DFT results

Within PET-MAD-S 1.6+D3(BJ) (machine-learned potential), SiSe2 [Ibam] (on the lattice of SiS2) (remark: without LO-TO splitting) is found to have a highest-frequency Γ mode without LO–TO splitting of 535 cm⁻¹. In the lab, unstrained SiSe2 (bulk chain structure of edge-sharing tetrahedra, Ibam) shows a highest zone-centre phonon of 515 cm⁻¹ (Raman).

cubic O4SiSn [F-43m, #216] (at a pressure of 5 GPa) was studied in DFT (r2SCAN) (remark: without LO-TO splitting), where its highest-frequency Γ mode without LO–TO splitting equals 1174 cm⁻¹.

Within DFT (r2SCAN), rock-salt PY [Fm-3m, #225] (remark: without LO-TO splitting) is found to have a highest-frequency Γ mode without LO–TO splitting of 237 cm⁻¹.

rhombohedral Al2AsP [R3m, #160] was studied in SevenNet-l3i5 (machine-learned potential) (remark: without LO-TO splitting), where its highest-frequency Γ mode without LO–TO splitting equals 401 cm⁻¹.

Within DFT (PBE), Ge (remark: without LO-TO splitting) is found to have a highest-frequency Γ mode without LO–TO splitting of 270 cm⁻¹. Measurements on Ge (Fd-3m) find a highest zone-centre phonon of 300.5 cm⁻¹ (diamond cubic, 300 K, micro-Raman spectroscopy).

tetragonal Al2As3Ga [I-4m2, #119] (biaxially strained by +3% in the (110) plane) was studied in DFT (LDA) (remark: without LO-TO splitting), where its highest-frequency Γ mode without LO–TO splitting equals 382 cm⁻¹.

trigonal Al2N3Y [P3m1, #156] was studied in DFT (LDA) (remark: without LO-TO splitting), where its highest-frequency Γ mode without LO–TO splitting equals 788 cm⁻¹.

Within DFT (PBEsol), GaAlP2 [P3m1] (-3% uniaxial strain along [11-20], other dimensions held) (remark: without LO-TO splitting) is found to have a highest-frequency Γ mode without LO–TO splitting of 454 cm⁻¹.

triclinic AgF6Ge [P-1, #2] was studied in SevenNet-l3i5 (machine-learned potential) (remark: without LO-TO splitting), where its highest-frequency Γ mode without LO–TO splitting equals 581 cm⁻¹.

B20 CoGe was studied in DFT (PBE) (remark: without LO-TO splitting), where its highest-frequency Γ mode without LO–TO splitting equals 285 cm⁻¹.

Within DFT (PBEsol), tetragonal Al2IrRh [P4/mmm, #123] (remark: without LO-TO splitting) is found to have a highest-frequency Γ mode without LO–TO splitting of 427 cm⁻¹.

Within PET-OMAD-S (machine-learned potential), orthorhombic Cl2Cu3P2Sb [Fmm2, #42] (remark: without LO-TO splitting) is found to have a highest-frequency Γ mode without LO–TO splitting of 409 cm⁻¹.

trigonal AlN3ScY [P3m1, #156] was studied in DFT (PBEsol) (remark: without LO-TO splitting), where its highest-frequency Γ mode without LO–TO splitting equals 660 cm⁻¹.

GaN (uniaxial [1-100] strain of +2.4%) was studied in PET-OMAD-S (machine-learned potential) (remark: without LO-TO splitting), where its highest-frequency Γ mode without LO–TO splitting equals 668 cm⁻¹. Experiment gives unstrained GaN (P63mc) a highest zone-centre phonon of 692 cm⁻¹ (300 K, inelastic x-ray scattering).

rhombohedral S2Se2TeZn5 [R3m, #160] was studied in PET-MAD-S 1.6 (machine-learned potential) (remark: without LO-TO splitting), where its highest-frequency Γ mode without LO–TO splitting equals 326 cm⁻¹.

cubic Li2MgSn [Fm-3m, #225] was studied in DFT (PBEsol) (remark: without LO-TO splitting), where its highest-frequency Γ mode without LO–TO splitting equals 350 cm⁻¹.